DFT results

Ba2ZrSnO6 in P4/mmm, at 12 GPa / HSE06@PBE / computed lowest direct bandgap: 5.820 eV [experiment: BaZr0.5Sn0.5O3 (alloy, Pm-3m) at ambient pressure: band gap = 4.2 eV (UV-vis diffuse reflectance at room temperature)]